When intermetallic NbMoRuCo (space group Pmmm, no. 47) is calculated with TPSS, the mean density of states in a window of roughly ±0.2 eV centred on EF is 1.041 states/eV per atom and the average band velocity magnitude at EF is 4.580 10⁵ m/s.

When LaSO (space group Cmce, no. 64) (biaxially strained by -0.75% in the (001) plane) is calculated with vdW-DF2, the computed E_gap is 1.72 eV. In experiments on LaSO (Cmce), the optical gap is 2.56 eV (the onset of absorption within the sulphur pairs, at an unstated temperature, by diffuse reflectance, on a powder).

We ran DFT-PBEsol on rutile-type ZrO₂ (remark: without LO-TO splitting) and found that its highest Γ-point phonon frequency is 768 1/cm. In the lab, ZrO2 (monoclinic, P21/c) shows a highest zone-centre phonon of 753 cm⁻¹ (powder, Raman spectroscopy).

When the tungsten vanadium oxide WVO₄ (space group Cmmm, no. 65) is calculated with DFT-PBE, the mean density of states in a window of roughly ±0.2 eV centred on EF is 0.442 states/eV per atom, the spin polarisation near the Fermi level is 59.05 % and the largest on-site spin moment is 1.674 Bohr magnetons.